Computed values

B1 CrN; r2SCAN; mean atomic volume 8.9 Å³/atom; vs experiment: volume 8.92 Å³/atom (diffraction)
Ni2SiTa in P63/mmc; PBEsol; mean atomic volume 12.6 Å³/atom